DFT (PBEsol) predicts that BaSr2Sn3O9 (P4/mmm, no. 123) (lattice parameters set to BaSr2Ti3O9 values) has a computed direct band gap of 3.574 eV.

Experiment gives unstrained SiO2 (P3221) a volume of 13.03 Å³/atom (diffraction). Vashishta (force field) predicts that silicon dioxide (SiO2) (I-4m2, no. 119) (+1.5% biaxial strain parallel to (100)) has an atomic volume of 21 Å³/atom.

BLYP gives FePtPdNi (Pmmm, no. 47) ((010)-plane biaxial strain: -3.6%, cell clamped out of plane) a density of states within about 0.2 eV of the Fermi energy of 0.967 states/eV per atom, an average Fermi velocity of 3.017 10⁵ m/s, a spin polarization P close to the Fermi level of -55.13 % and a largest local magnetic moment (spin contribution) of 3.025 μB.

Experimentally, unstrained LiC (Immm) has a volume of 11.99 Å³/atom (diffraction). MACE-MPA-0 (machine-learned potential) predicts that LiC (Immm) (+3% biaxial strain in the (001) plane) has an atomic volume of 12 Å³/atom.

PET-OMAD-S (machine-learned potential) predicts that Bi2VPO8 (I-4) has an atomic volume of 12 Å³/atom.

MACE-MPA-0 (machine-learned potential) gives WFeCo2P2 (Pmc21, no. 26) a Hill-averaged shear modulus GH of 98.78 GPa and an E_VRH of 256.9 GPa.

DFT (LDA) gives In4AlP2Sb3 (Imm2, no. 44) (+0.5% biaxial strain parallel to (001)) (remark: doubtful: the gap is so narrow that the bands may be crossed or inverted) a computed energy gap of 0.0 eV.

RPBE predicts that ordered Sc0.5Al0.5N (R3m, no. 160) has an atomic volume of 13 Å³/atom.

GFN1-xTB (tight binding) gives GaB5As6 (Pmm2) (-2% uniaxial strain along [001]) an E_strained − E_unstrained of 3.338 meV per atom and an applied uniaxial stress (σ > 0 for tension) of -3.619 GPa.

DFT (PBE) predicts that Sr2LaRuO6 (R-3, no. 148) has an atomic volume of 15 Å³/atom.

DFT (PBE) gives ordered Sn0.5Ge0.5S2 (I-4, no. 82) (under uniaxial strain of +2.4% in the [100] direction, other dimensions fixed) (remark: doubtful) a hole effective mass mh* harmonically averaged over directions of 1.456 m_0.

DFT (PBE) gives ordered ZnS0.5Se0.5 (P-4m2, no. 115) (+2% biaxial strain parallel to (001)) (remark: without LO-TO splitting) an ω_max(Γ) of 261 cm^-1.

DFT (PBEsol) predicts that GaScO3 (P3m1, no. 156) has a mass density of 4.917 g/cm^3, a mean distance to the closest neighbouring atom of 2.008 Å, a unit-cell edge length a of 3.126 Å, a cell length c of 6.493 Å and a ⟨dNN⟩ (Ga site, 6-fold coordination) of 2.097 Å.

DFT (PBEsol) gives Ba2TiSnO6 (P4/mmm) (on the lattice of Pb2TiSnO6) a minimum optical phonon frequency ω_min at the Γ point (imaginary modes negative) of -164.4 cm^-1 and a mean clamped-ion dielectric constant of 5.457.

AM05 gives lanthanum chromium oxide (LaCrO3) (Pnma, no. 62) (remark: not the ground state) a net spin moment of 0.6 μB per atom.

DFT (PBEsol) gives Au4HfS4 (I-42m, no. 121) an atomic volume of 22 Å³/atom.

optB88-vdW predicts that PtNi2Al3 (Fmm2, no. 42) has a computed energy gap of 0.0 eV.

PBEsol+SOC gives ordered CdS0.5Se0.5 (P4/mmm, no. 123) (-0.8% [001] uniaxial strain) an E_strained − E_unstrained of 0.473 meV per atom and an applied uniaxial stress (σ > 0 for tension) of -0.895 GPa.

DFT (r2SCAN) gives AlInN2 (P3m1) an atomic volume of 13 Å³/atom.

DFT (PBEsol) gives MnCoO2 (I41/amd, no. 141) a heat of formation of -1.1 eV/atom.

DFT (PBEsol) gives Au4CuIn2Sn (Pmm2) a heat of formation of -0.1 eV/atom.

DFT (PBEsol) predicts that ordered Sn0.5Si0.5O2 (P2, no. 3) (under uniaxial strain of -4.5% in the [010] direction, other dimensions fixed) has a mean distance to the closest neighbouring atom of 1.718 Å, a minimum first-shell distance around Si of 1.617 Å and a largest Si–ligand distance in the first coordination shell of 1.648 Å.

DFT (PBEsol) gives TlAlO2 (Fd-3m, no. 227) a mass density of 6.829 g/cm^3, a mean distance to the closest neighbouring atom of 2.129 Å, a unit-cell edge length a of 8.002 Å and a ⟨dNN⟩ (Tl site, 20-fold coordination) of 3.376 Å.

SevenNet-0 (machine-learned potential) gives MnFeCo6 (P4/mmm, no. 123) (remark: without LO-TO splitting) an ω_max(Γ) of 221 cm^-1.

DFT (PBE) gives Ir2RuPtSi8 (Pmm2, no. 25) an atomic volume of 16 Å³/atom.

PBE+D3(BJ) gives BiSbSTe2 (R3m, no. 160) (+2% biaxial strain parallel to (0001)) a conduction-band effective mass of 0.17 m_0.

DFT (PBE) predicts that HfMoO5 (Pm, no. 6) has a hole effective mass mh* harmonically averaged over directions of 2.068 m_0.

PET-MAD-S 1.6 (machine-learned potential) predicts that HfMo2N3 (Cm) has an atomic volume of 11 Å³/atom.

MACE-MPA-0 (machine-learned potential) gives K6TaNbSe16 (C2) a minimum optical phonon frequency ω_min at the Γ point (imaginary modes negative) of 14.27 cm^-1.

DFT (PBE) gives TaVMoSi6 (P2, no. 3) ((001)-plane biaxial strain: +2.4%, cell clamped out of plane) a mean distance to the closest neighbouring atom of 2.578 Å, a minimum first-shell distance around Si of 2.556 Å and a largest Si–ligand distance in the first coordination shell of 3.338 Å.

DFT (PBEsol) predicts that MnFe7B4 (Cmm2, no. 35) ((001)-plane biaxial strain: +2.4%, cell clamped out of plane) has a net spin moment of 1.1 μB per atom.

SevenNet-l3i5 (machine-learned potential) gives Au2AgSn (P-6m2) a single-crystal elastic constant C44 of 10.13 GPa and a Poisson's ratio (Hill) of 0.479.